| Formula | Symmetry | System | Method | Remark | Result | experiment |
|---|---|---|---|---|---|---|
| Ag2CdSe2SiTe2 | Fmm2 | - | HSE06 | - | calculated E_gap 0.96 eV | - |
| InMg2Ni3 | R-3m | - | PET-OMat-S (machine-learned potential) | - | atomic volume 15.4 A^3/atom | - |
| Al5Rh4Ta | P4/mmm | using the TaNi4Al5 cell parameters | HSE06 | - | calculated E_gap 0.00 eV | - |
| F8MgO2PV | Cm | - | vdW-DF | - | atomic volume 13.9 A^3/atom | - |
| NZr2 | Pnnm | - | vdW-DF-cx | - | atomic volume 15.9 A^3/atom | - |
| ordered In0.25Ga0.75Sb | R3m | - | PBEsol | - | Hill-averaged shear modulus GH 25.88 GPa; Hill-averaged Young's modulus 65.91 GPa; elastic stiffness coefficient c11 85.06 GPa; elastic stiffness coefficient c12 31.32 GPa; elastic stiffness coefficient c13 27.21 GPa; elastic stiffness coefficient c33 94.24 GPa | - |
| BiCa2Mg2P2SbSr2 | Cm | - | LDA | - | atomic volume 27.3 A^3/atom | - |
| ordered InP0.4Sb0.6 | Imm2 | - | PBEsol | - | bulk modulus B0 50 GPa | - |
| PbRh2Sn3 | Fmm2 | - | PET-MAD-S 1.6 (machine-learned potential) | without LO-TO splitting | highest-frequency Γ mode without LO–TO splitting 190 cm⁻¹ | - |
| ZrCoNiSi2 | I-4m2 | +2% uniaxial strain along [001] | HSE06 | - | atomic volume 13.8 A^3/atom | - |
| PdTeY2 | R-3m | - | SevenNet-0 (machine-learned potential) | without LO-TO splitting | highest-frequency Γ mode without LO–TO splitting 125 cm⁻¹ | - |
| rutile O2Sn | P4_2/mnm | +1.5% equibiaxial strain in (100) | PBEsol | - | calculated direct band gap 0.732 eV | unstrained O2Sn (P42/mnm): band gap = 3.5 eV (approximate) |
| HgMoO4 | C2/c | -2.4% equibiaxial strain in (100) | PBEsol | - | atomic volume 13.2 A^3/atom | unstrained HgMoO4 (C2/c): volume = 13.58 Å³/atom (diffraction) |
| In4GaAs5 | Imm2 | -2% uniaxial strain along [100] | PET-OMAD-S (machine-learned potential) | - | atomic volume 26.8 A^3/atom | - |
| Ti6Ga2C | P4/mmm | -1% uniaxial strain along [001] | PET-MAD-S 1.6 (machine-learned potential) | - | atomic volume 15.0 A^3/atom | - |
| AlRh4TiZn2 | P4/mmm | - | PBEsol | - | softest optical mode frequency at q = 0 (negative if unstable) 119.5 cm⁻¹; phonon-limited in-plane resistivity ρab at 300 K 7.474 uOhm cm; c-axis resistivity due to electron-phonon scattering at 300 K 6.031 uOhm cm; λep 0.093; conduction-electron mean free path at 300 K 31.77 nm | - |